PBEsol run on ZrHfBa2O6 [P4/mmm, no. 123], -2.4% (001) biaxial strain finished: V/N = 14.0 Å3/atom
PET-OMAD-S (machine-learned potential) run on YIrAl [P-62m] finished: V/N = 18.6 Å3/atom
HSE06 run on MnCo [Pm-3m, no. 221] (remark: doubtful) finished: V/N = 14.2 Å3/atom
r²SCAN0 run on AlBSb2 [P-4m2, no. 115] finished: V/N = 23.0 Å3/atom
LDA run on Ni2LaP2 [I4/mmm, no. 139] finished: V/N = 14.6 Å3/atom; vs experimental value: volume 15.47 Å³/atom (diffraction)
LAK run on RhCaO6Br [P312, no. 149] finished: V/N = 12.5 Å3/atom
PBEsol run on Ga2AlSb3 [Cm] finished: V/N = 28.8 Å3/atom
HSE06 run on ZnHg2Sn2S5 [R3m, no. 160] finished: V/N = 28.0 Å3/atom
HSE06 run on InZnRh2 [P4/mmm, no. 123] finished: V/N = 14.8 Å3/atom
PET-OMAD-S (machine-learned potential) run on platinum digermanide [Pnnm, no. 58] finished: V/N = 17.4 Å3/atom; vs experimental value: volume 17.39 Å³/atom (diffraction)
PBEsol run on FeRu3Ga12 [Amm2], +3.6% biaxial strain in the (001) plane finished: V/N = 17.7 Å3/atom
r²SCAN+D3(BJ)+SOC run on Al2ZnCa [R-3m, no. 166] finished: V/N = 21.5 Å3/atom
PBEsol run on In2Ca3Ge [Cmmm, no. 65] finished: V/N = 25.8 Å3/atom
PET-MAD-S 1.6 (machine-learned potential) run on Cu4Ra2AsP3 [Amm2, no. 38] finished: V/N = 21.0 Å3/atom
PBEsol run on Ga5N2As3 [R3m, no. 160], at a pressure of 6 GPa finished: V/N = 16.8 Å3/atom
r2SCAN run on Heusler InAu2Zr finished: V/N = 19.4 Å3/atom; vs experimental value: volume 19.05 Å³/atom (diffraction)